crystal; space group; observed; theory; atomic volume [Å3/atom]
zinc blende indium nitride; -; InN (P63mc): volume 15.39 Å³/atom (diffraction); GFN1-xTB (tight binding); 17.4
Ga2AlPAs2; Imm2; -; PET-OMAD-S (machine-learned potential); 21.9
CdZnPbO4; Pmma; -; MACE-MPA-0+D3(BJ) (machine-learned potential); 13.8
InSc3Si4O14; C2, no. 5; -; SevenNet-l3i5 (machine-learned potential); 12.0
HgKAs; P63/mmc, no. 194; volume 29.24 Å³/atom (diffraction); r²SCAN; 29.9
Si3C5; P-43m, no. 215; -; GFN1-xTB (tight binding); 9.7
RuPt3; Imm2; -; PBEsol; 14.6
Si5C3SnGe; Cm, no. 8; -; r²SCAN; 14.9
Fe2CoNi; P4/mmm; -; EAM (force field); 11.5
ordered HfSe1.5S0.5; Cm, no. 8; -; LDA; 22.7
ordered InSe0.75S0.25; Pm-3m, no. 221; -; LDA; 23.4
PtIrO4; Pmmm, no. 47; -; MACE-MPA-0 (machine-learned potential); 11.2
cubic boron arsenide; F-43m, no. 216; volume 13.63 Å³/atom (diffraction); PBE; 14.0
Cd3SSeTe; Imm2, no. 44; -; PBE; 30.5
InAlSc3N5; Imm2, no. 44; -; PBEsol; 10.9
Cd8Se4Te3S; R3m; -; PBE; 31.6
ordered Na0.75Li0.25F; Pm-3m, no. 221; -; PET-OMat-S+D3(BJ) (machine-learned potential); 11.5
AlGaInAs3; Cm, no. 8; -; PBEsol; 24.5
SnTiSr2O6; P4/mbm, no. 127; -; SevenNet-l3i5 (machine-learned potential); 13.0
ordered Sn0.875Si0.125; P-43m, no. 215; -; GFN1-xTB (tight binding); 32.5
Al3GaSc2N6; C2/m, no. 12; -; PET-OMat-S (machine-learned potential); 9.7
SnBaS2; P21/c, no. 14; volume 28.57 Å³/atom (diffraction); r²SCAN; 29.6
ordered Mg0.25Zn0.75S; P3m1, no. 156; -; PET-MAD-S 1.6 (machine-learned potential); 20.4
Ni4Co2Fe; R-3m, no. 166; -; EAM (force field); 11.1